| Formula | Symmetry | System | Functional | Remark | Result | measured |
|---|---|---|---|---|---|---|
| (H3O)Fe2O(AsF6)4F | No. 6 | - | r²SCAN+U+rVV10 | - | formation energy per atom -2.16 eV per atom | - |
| Ba3Nb2Tc2O12 | Pn-3m | - | HSE06 | - | theoretical Eg 1.45 eV | - |
| Hg2Te | P3m1 | - | r²SCAN+rVV10 | - | V/N 32.9 Å³/atom | - |
| Sc2ZrFe4Ru2Sb3 | I4/mmm | - | PBEsol | - | theoretical Eg 0.00 eV | - |
| scandium(III) sulfide (Sc2S3) | No. 148 | compare: structure | RPBE | - | RPBE equilibrium volume 22.69 Å³/atom; E_form (GGA-RPBE) -1.840 eV per atom | Sc2S3 (Fddd): formation enthalpy -1171.5 kJ/mol (298 K) |
| Fe2NbSb | No. 156 | - | r²SCAN+rVV10 | the magnetic order is undecided | magnetic moment per atom 0.67 μ_B/atom | - |
| AuAlTeO6 | C2/m | no spin | r2SCAN | - | formation energy per atom -1.30 eV per atom | - |
| ZrMn2Pd3 | No. 164 | (10-11) face | r2SCAN | - | surface energy γ 1.70 J m-2 | - |
| BaHfWO6 | No. 65 | - | r2SCAN | - | calculated density 5.95 g/cc; energy relative to competing phases 323 meV/atom; cohesive energy Ec 6.57 eV per atom | - |
| Hf4VC3P2 | No. 164 | (10-14) face | r2SCAN | - | work function Φ 4.01 eV | - |
| Nd2TiVO6 | P21/c | - | HSE06 | 4f levels left out | theoretical Eg (direct) 1.52 eV | - |
| arsenic trioxide (As2O3) | No. 4 | (100) face | r²SCAN+rVV10 | - | surface energy γ 0.55 J m-2 | - |
| Cr2SnO5 | No. 9 | - | r²SCAN+U+rVV10 | - | formation energy per atom -2.15 eV per atom | - |
| PbPdSe | No. 198 | - | r2SCAN | - | formation energy per atom -0.44 eV per atom | - |
| CaMnO(SeO3) | No. 5 | - | r²SCAN+U | - | largest local moment 3.99 μB; magnetisation μ0M 0.00 T; min(E_non-FM) − EFM -85 meV per magnetic atom | - |
| lithium thiogallate (LiGaS2) | No. 122 | (110) face | r2SCAN | - | surface energy γ 0.58 J m-2 | - |
| scandium(III) selenide (Sc2Se3) | No. 167 | (0001) face | r2SCAN | - | surface energy γ 0.13 J m-2 | - |
| Tc3Rh | No. 194 | - | r2SCAN | - | calculated density 11.73 g/cc; energy relative to competing phases -76 meV/atom; cohesive energy Ec 6.23 eV per atom; DOS at the Fermi level 0.88 per eV per atom | - |
| Sc2Re | No. 139 | - | r2SCAN | - | calculated density 7.51 g/cc; energy relative to competing phases 142 meV/atom; cohesive energy Ec 5.25 eV per atom; DOS at the Fermi level 1.15 per eV per atom | - |
| BaB2C2 | I4/mcm | (101) surface | r2SCAN | - | ionization potential 3.09 eV | - |
| YAgTa2Te6 | No. 193 | - | r²SCAN+rVV10 | - | formation energy per atom -0.41 eV per atom | - |
| Fe6CoPt | No. 123 | - | r2SCAN | - | theoretical Eg 0.00 eV | - |
| ZnSc2S4 | Fd-3m | - | HSE06 | - | theoretical Eg (direct) 1.57 eV | band gap 2.07 eV (powder, diffuse reflectance) |
| Zr2Nb4Mn7 | No. 166 | (0001) face | r2SCAN | - | surface energy γ 2.27 J m-2 | - |